Formula  Space group  Case  Functional  Average volume per atom [Å³/atom]  measured
LaP₅  P2₁/m, monoclinic  -  r2SCAN meta-GGA  22.1  -
millerite (NiS)  R3m, rhombohedral  -  r2SCAN meta-GGA  13.9  volume 14.02 Å³/atom (diffraction)
As₄KN₃O₆  P6/mmm, hexagonal  -  r2SCAN+rVV10  15.6  -
Cr₃H₈Ta  Pm3̄m, cubic  -  r2SCAN meta-GGA  7.2  -
SrCaTi2O6  Ama2  no spin  r2SCAN+rVV10  11.5  -
C₃N  P6/mmm, hexagonal  -  r2SCAN meta-GGA  9.0  -
ScRh2Be3  P6/mmm  -  r2SCAN meta-GGA  12.8  -
TlTa(BO3)2  R-3  -  DFT (PBEsol)  13.1  -